PBEsol gives Sb$_2$GaP$_3$ (P-6m2) an average DOS within approximately ±0.2 eV of the Fermi level of 0.371 states/eV per atom.
SCAN predicts that TaMoC2 (P4/mmm) has an average DOS within approximately ±0.2 eV of the Fermi level of 0.450 states/eV per atom and a mean Fermi speed of 7.080 10⁵ m/s.
PBEsol predicts that MnNi$_4$ (I4/mmm) has an average DOS within approximately ±0.2 eV of the Fermi level of 1.532 states/eV per atom, a spin polarisation near the Fermi level of -48.67 % and a largest atomic spin magnetic moment of 2.976 Bohr magnetons. Measurements on Ni0.8Mn0.2 (alloy) find an ordered moment of 0.98 μB (for Mn, 96 K, in 20 kOe field, neutron diffuse scattering).
LDA predicts that ThSbTe (P4/nmm) (+1.5% biaxial strain in the (001) plane, other dimensions held) has an average DOS within approximately ±0.2 eV of the Fermi level of 0.461 states/eV per atom.
revPBE gives PbHgSTe (P4/mmm) an average DOS within approximately ±0.2 eV of the Fermi level of 0.330 states/eV per atom and a mean Fermi speed of 6.639 10⁵ m/s.
r2SCAN gives nickel (Fm-3m) an average DOS within approximately ±0.2 eV of the Fermi level of 1.375 states/eV per atom, a mean Fermi speed of 3.319 10⁵ m/s, a spin polarisation near the Fermi level of -79.74 % and a largest atomic spin magnetic moment of 0.762 Bohr magnetons. Measurements on it find an ordered moment of 0.6 μB (for Ni, reduced to saturation at 0 K).
rev-vdW-DF2 predicts that ScNbS4 (P2/m) (+2.25% biaxial strain in the (100) plane, other dimensions held) has an average DOS within approximately ±0.2 eV of the Fermi level of 0.122 states/eV per atom, a strain energy E$_s$ of 9.837 meV/atom and an average in-plane stress (tensile positive) of 3.313 GPa.
PBEsol gives WMo (R-3m) (on the lattice of NbMo) an average DOS within approximately ±0.2 eV of the Fermi level of 0.765 states/eV per atom.